{"compound": "wurtzite gallium phosphide", "system": "-1% biaxial strain parallel to (10-10)", "method": "HSE06@PBE", "calculated E_g^dir [eV]": 2.062, "measured": "GaP (P63mc): band gap 2.19 eV (nanostructure, film, 10 K, photoluminescence excitation)"}
{"compound": "Si2AsP", "system": "2D form, in-plane strain: -2%, biaxial", "method": "HSE06@PBE", "calculated E_g^dir [eV]": 2.603}